{"formula": "TiGe2O6", "sg": "C2", "xc": "SevenNet-0 (machine-learned potential)", "volume [Å³/atom]": 16.4}
{"formula": "scheelite-type PbWO4", "sg": "I4_1/a", "xc": "PET-MAD-S 1.6 (machine-learned potential)", "volume [Å³/atom]": 15.0, "expt.": "volume 14.91 Å³/atom (diffraction)"}
{"formula": "Ba2F2BrI", "sg": "P4mm", "xc": "r2SCAN", "volume [Å³/atom]": 27.8}
{"formula": "PbSi2Ge3", "sg": "P3m1", "xc": "PET-OMat-S (machine-learned potential)", "volume [Å³/atom]": 25.3}
{"formula": "Hg2GeSe4", "sg": "C2", "xc": "PBE", "volume [Å³/atom]": 28.3, "expt.": "Hg2GeSe4 (I-4): volume 25.93 Å³/atom (diffraction)"}
{"formula": "LaSiGeTaO8", "sg": "I-4m2", "xc": "PBE", "volume [Å³/atom]": 12.7}
{"formula": "potassium antimonide K3Sb", "sg": "P6_3/mmc", "xc": "LDA", "volume [Å³/atom]": 39.5, "expt.": "volume 42.02 Å³/atom (diffraction)"}
{"formula": "RuPtO4", "sg": "Cmmm", "xc": "MACE-MPA-0 (machine-learned potential)", "volume [Å³/atom]": 11.1}
{"formula": "GeSiO4", "sg": "Pc", "xc": "SevenNet-0 (machine-learned potential)", "volume [Å³/atom]": 16.0}
{"formula": "MgBC", "sg": "P-6m2", "xc": "PBEsol", "volume [Å³/atom]": 8.7}
{"formula": "RhPbBi", "sg": "Ima2", "xc": "PBEsol", "volume [Å³/atom]": 22.2}
{"formula": "Mg4Cr4P4Br3Cl", "sg": "Imm2", "xc": "PBEsol", "volume [Å³/atom]": 23.8}
{"formula": "chalcopyrite InGaP2", "xc": "PBEsol", "volume [Å³/atom]": 22.6}
{"formula": "hafnium tungsten oxide HfWO4", "sg": "P4/mmm", "xc": "PET-OMat-S (machine-learned potential)", "volume [Å³/atom]": 10.8}
{"formula": "bcc Au", "xc": "r2SCAN", "volume [Å³/atom]": 17.6, "expt.": "Au (Fm-3m): volume 16.88 Å³/atom (293 K, diffraction)"}
{"formula": "Zn3Cd2S4Se", "sg": "Cm", "xc": "PBE", "volume [Å³/atom]": 23.4}
{"formula": "Sn2Pb5GeTe2Se6", "sg": "Cm", "xc": "rVV10", "volume [Å³/atom]": 30.8}
{"formula": "Si2Ge", "sg": "Pm", "xc": "PBEsol", "volume [Å³/atom]": 19.8}
{"formula": "gallium sulfide GaS", "sg": "R-3m", "xc": "PBE+D3(BJ)", "volume [Å³/atom]": 21.5, "expt.": "GaS (P63/mmc): volume 21.57 Å³/atom (diffraction)"}
{"formula": "TaIrSi", "sg": "Pnma", "xc": "MACE-MPA-0 (machine-learned potential)", "volume [Å³/atom]": 14.8, "expt.": "volume 14.64 Å³/atom (diffraction)"}
{"formula": "zirconium titanium oxide Zr3TiO8", "sg": "I-42m", "xc": "PBEsol", "volume [Å³/atom]": 10.9}
{"formula": "Ca2Y2CAs2", "sg": "P-6m2", "xc": "PBEsol", "volume [Å³/atom]": 25.1}
{"formula": "wurtzite CdTe", "sg": "P6_3mc", "xc": "PET-OMat-S (machine-learned potential)", "volume [Å³/atom]": 36.4, "expt.": "CdTe (F-43m): volume 34.01 Å³/atom (diffraction)"}
{"formula": "In2GeMoS8", "sg": "I-4m2", "xc": "SevenNet-0 (machine-learned potential)", "volume [Å³/atom]": 43.9}